Calculated properties

RPBE gives silver subfluoride (Ag<sub>2</sub>F) in P-3m1, trigonal (under uniaxial strain of -1% in the [1-100] direction) a volume of 16.6 Å³ per atom. Measurements on unstrained Ag2F (P-3m1) find a volume of 14.56 Å³/atom (diffraction).
GGA-PBE gives Pb<sub>2</sub>BaAs<sub>2</sub> in P-3m1, trigonal a bulk modulus of 33 GPa.
GGA-PBE gives GaAs (gallium monoarsenide) (under 6 GPa) a calculated smallest direct gap of 0.733 eV. Experimentally, GaAs (ZnS type, F-43m) at ambient pressure has a band gap of 1.35 eV (298 K).
HSE06@PBE gives hexagonal lanthanum sesquioxide in P-3m1, trigonal (under uniaxial strain of +0.5% in the [11-20] direction) a calculated smallest direct gap of 5.819 eV. Experiment gives La2O3 (C-form, Ia-3) an optical gap of 5.6 eV (film, onset of strong absorption, UV absorption edge).
vdW-DF predicts that 211 MAX phase AlTi<sub>2</sub>C ((0001) in-plane biaxial strain of +2%, no out-of-plane cell relaxation) has a density of states within about 0.2 eV of the Fermi level of 0.339 states/eV per atom.
GGA-PBEsol predicts that cubic boron monoarsenide (biaxial ε<sub>∥</sub> = +3%, (001) plane) has a density of 5.012 g/cm³, a mean distance to the nearest neighbour of 2.098 Å, a shortest distance from As to its first shell of neighbours of 2.098 Å, a longest distance from As to its first shell of neighbours of 2.098 Å and a strain normal to the (001) plane of -1.599 %. In experiments on unstrained BAs (F-43m), the density is 5.22 g/cm³.
BLYP predicts that Ti2AlN in P63/mmc has a density of states within about 0.2 eV of the Fermi level of 0.501 states/eV per atom.
PET-OMAD-S (machine-learned potential) predicts that WNbTaC<sub>3</sub> in I4mm, tetragonal has a formation energy of -0.37 eV per atom.
r²SCAN gives ordered Sn<sub>0.5</sub>Ge<sub>0.5</sub> in F-43m, cubic a lattice constant a of 6.128 Å, a density of 5.523 g/cm³, a mean distance to the nearest neighbour of 2.653 Å, a shortest distance from Sn to its first shell of neighbours of 2.653 Å and a longest distance from Sn to its first shell of neighbours of 2.653 Å.
BLYP+D3(BJ) predicts that Mg<sub>2</sub>PI in R-3m, rhombohedral has a calculated band gap of 0.90 eV.
PET-OMat-S+D3(BJ) (machine-learned potential) predicts that Ga<sub>2</sub>ScYN<sub>4</sub> in P4mm, tetragonal has a lowest optical phonon at the zone centre (negative if imaginary) of -233.4 cm⁻¹.
GGA-PBEsol gives wurtzite carborundum (biaxial ε<sub>∥</sub> = +1.5%, (10-10) plane) a bulk modulus of 202 GPa. Measurements on unstrained SiC (phase not stated) find a bulk modulus of 234 GPa.
GGA-PBEsol gives TiN (titanium(III) nitride) a phonon-limited resistivity at 300 K of 14.2 μΩ cm. Experiment gives it a resistivity of 25 μΩ cm (face-centred cubic, 298 K).
GGA-PBEsol predicts that LaIrSi3 in I4mm (+2% biaxial strain in the (001) plane) has a resistivity from phonons at 300 K (in the basal plane) of 29.07 μΩ cm, a resistivity from phonons at 300 K (along c) of 26.31 μΩ cm, an electron-phonon coupling constant λ of 0.415 and an electrons' mean free path at 300 K of 7.223 nm. Experimentally, unstrained LaIrSi3 (BaNiSn3-type tetragonal, I4mm) has an electron–phonon coupling constant of 0.41 (ceramic, by McMillan's formula, McMillan inversion of heat capacity data).
r²SCAN gives hcp Li in P63/mmc a density of states within about 0.2 eV of the Fermi level of 0.456 states/eV per atom, a mean Fermi velocity of 8.440 10⁵ m/s, a Drude plasma energy (mean over directions) of 6.776 eV, a Drude plasma energy (in the basal plane) of 6.771 eV, a Drude plasma energy (along c) of 6.787 eV and a resistivity times mean free path, ρλ (mean over directions) of 9.791 10⁻¹⁶ Ω m². Experiment gives Li (Im-3m) a plasma energy of 6.4 eV (Drude fit to optical data) and a plasma energy of 6.4 eV (by fitting optical data).
PET-OMat-S (machine-learned potential) gives AlBAs<sub>2</sub> in P-4m2, tetragonal (under 6 GPa) a mean lattice thermal conductivity at 300 K of 89.12 W/(m K), a lattice thermal conductivity across the c axis at 300 K of 94.86 W/(m K), a lattice thermal conductivity along the c axis at 300 K of 77.63 W/(m K) and a mean lattice thermal conductivity at 300 K with a single isotope of each element of 90.15 W/(m K).
optB88-vdW predicts that LiYSe2 in R-3m has a volume of 23.2 Å³ per atom.
LAK predicts that ordered Ga<sub>0.5</sub>Al<sub>0.5</sub>As in R-3m, rhombohedral has a volume of 19.2 Å³ per atom.
r²SCAN predicts that NbVC in P3m1, trigonal (with the lattice vectors of TaNbC) has a phonon-limited resistivity at 300 K of 46.6 μΩ cm.
PBE+D3(BJ) predicts that GaBNAs in P-6m2 (+1% biaxial strain in the (0001) plane) (remark: doubtful) has a mean in-plane stress, positive in tension of 5.110 GPa.
GGA-PBEsol gives rock salt strontium monoselenide in Fm-3m, cubic (remark: without LO-TO splitting) a highest zone-center phonon of 137 cm⁻¹. Measurements on it find a zone-centre TO phonon of 141 cm⁻¹.
HSE gives GaAl2N3 in P3m1 (-2% biaxial strain in the (0001) plane) a calculated smallest direct gap of 4.433 eV. When GaAl2N3 (alloy, P63mc) is measured, the band gap is 4.87 eV (film, optical transmittance and reflectance).
AM05 gives half-Heusler LiZnAs in F-43m a calculated band gap of 0.73 eV. When it is measured, the band gap is 1.51 eV.
GGA-PBE predicts that body-centered tetragonal indium metal (under uniaxial strain of +2% in the [100] direction) (remark: doubtful) has an energy relative to the unstrained cell of 0.115 meV/atom.